Calculated properties

* Ti5ZnGa3 [P63/mcm], (0001) surface: r2SCAN work function Φ 3.59 eV
* orthorhombic ZnSiN2 [Pna21]: Meep, on r²SCAN with the gap of HSE06 extinction ratio of the wire-grid polariser at a wavelength of 193 nm 7.1 dB, TM transmittance of the wire-grid polarizer at 193 nm 49 %
* ordered Mg0.5Cd0.5Te0.5Se0.5 [R3m, rhombohedral]: r2SCAN atomic volume 30.8 Å³ per atom
* Ge6Mn6Zr [P6/mmm, hexagonal]: r²SCAN+DMFT at 600 K with a fixed double counting sensitivity of the electrical resistivity to a factor-of-ten decrease in the assumed scattering rate 5 %, thermoelectric power factor S²σ of the paramagnetic phase at 600 K from DMFT 0.1 μW/(cm K²), κe(600 K) from paramagnetic DMFT 8.8 W/m-K
* MgMnO6Ti2 [R3, rhombohedral]: r²SCAN+U modulus of rigidity 83 GPa, Young's modulus of elasticity 215 GPa
* pseudobrookite MgO5Ti2, temperature: 300: Boltzmann equation in r²SCAN+U mean phonon thermal conductivity κph at room temperature calculated using r2SCAN with a Hubbard U correction 10.76 W/m-K, lattice thermal conductivity along the least conductive direction at room temperature (BTE, r2SCAN+U) 10.08 W/m-K, lattice thermal conductivity anisotropy κ_max/κ_min at room temperature (r2SCAN+U, BTE) 1.15, r2SCAN+U BTE mode-averaged phonon linewidth normalized by frequency at room temperature 2.59 %, off-diagonal share of the phonon thermal conductivity at room temperature in an r2SCAN+U BTE calculation 6.29 %
* GeMoZr [Pnma, orthorhombic]: r²SCAN, from the Fermi surface mean plasma energy ħω_p 2.98 eV
* BiIrZr(110) surface [F-43m, cubic]: r2SCAN specific surface energy 1.50 J/m^2
* knebelite (FeMnO4Si): Boltzmann equation in r²SCAN+U (remark: without scattering by spins) maximum-to-minimum directional phonon thermal conductivity ratio at room temperature from r²SCAN+U 2.04, lattice thermal conductivity κl along the lowest-conductivity direction, calculated with r²SCAN+U at room temperature 2.31 W/m-K, orientation-averaged phonon thermal conductivity at room temperature from r²SCAN+U Boltzmann transport calculations 3.81 W/m-K
* LiNa12Tl6 [R-3, rhombohedral]: r²SCAN+rVV10 lowest plasma frequency ωp along any direction 2.26 eV, plasma frequency maximized over polarization directions 2.29 eV, ωp (E ∥ a) 2.29 eV, b-axis plasma frequency 2.29 eV, ωp,c 2.26 eV, rms group velocity of electrons at the Fermi energy 3.35 10⁵ m/s
* eta-AuSn4 [Ccce]: r2SCAN atomic volume 25.5 Å³ per atom [measured: AuSn4 (Aea2): volume 24.84 Å³/atom (diffraction)]
* Ag2Au3Ba3 [Cmcm, orthorhombic]: anisotropic Eliashberg theory in r²SCAN anisotropic Eliashberg Tc (r2SCAN) 0.0 K
* Cu2GeMgSe3Te [Cm, monoclinic]: r2SCAN κL along the highest-κ direction at room temperature (r2SCAN, BTE) 4.75 W/m-K
* normal spinel Al2MgO4: HSE06 theoretical bandgap energy 7.21 eV
* chalcopyrite As2BeSn [I-42d, tetragonal]: r2SCAN formation energy -0.25 eV/atom
* GaLa3O6 [Cmc21, orthorhombic], temperature: 300, bands: hse06, doping: 19: Boltzmann transport with scattering in proportion to the density of states (r²SCAN's bands fitted to HSE06's, with spin-orbit coupling) thermoelectric power for 10¹⁹ electrons/cm³ at room temperature in the DOS scattering model -176 μV K⁻¹, p-type Seebeck coefficient S (10¹⁹ cm⁻³, 300 K, DOS-proportional scattering) 471 μV K⁻¹